First-principles data

According to PBE+D3(BJ), SnS2 (I-42d) has an atomic volume of 26.3 Å³ per atom.

According to MACE-MPA-0 (machine-learned potential), BiCo2CuO4 (C2/m) (at 5 gigapascals) has an atomic volume of 11.6 Å³ per atom.

At the PBEsol level, AlTiY2O6 (P4/mmm) shows an atomic volume of 10.7 Å³ per atom.

At the PBE+D3(BJ) level, ordered GaSe0.75S0.25 (R3m) (under biaxial strain of +0.8% in the (0001) plane) shows an atomic volume of 23.9 Å³ per atom.

At the AM05 level, Bi3As (Cm) shows an atomic volume of 31.6 Å³ per atom.

According to LDA, rocksalt SnTe (Fm-3m) has an atomic volume of 30.1 Å³ per atom. Experiment gives it a volume of 31.11 Å³/atom (diffraction).

According to PBE, Nb2LaKSe6 (P4/mmm) has an atomic volume of 26.3 Å³ per atom.

According to LDA, Hg6CdSe3Te4 (R3m) has an atomic volume of 31.3 Å³ per atom.

At the CHGNet 0.3.0 (machine-learned potential) level, MgFBr (P63/mmc) (uniaxially strained by -1.2% along [1-100]) shows an atomic volume of 23.2 Å³ per atom.

At the rigid-ion Morse (force field) level, ordered Ba0.5Sr0.5ZrO3 (P4/mmm) (under biaxial strain of +1.2% in the (001) plane) shows an atomic volume of 14.9 Å³ per atom.

According to PBE+D3(BJ), tetradymite-type Sb2SeTe2 (R-3m) (under biaxial strain of +1.5% in the (0001) plane) has an atomic volume of 30.1 Å³ per atom. Measurements on unstrained Sb2SeTe2 (R-3m) find a volume of 30.32 Å³/atom (302 K, diffraction).

According to PET-OMAD-S+D3(BJ) (machine-learned potential), ordered Hg0.5Zn0.5Se0.5Te0.5 (R3m) (uniaxially strained by +1% along [11-20]) has an atomic volume of 27.4 Å³ per atom.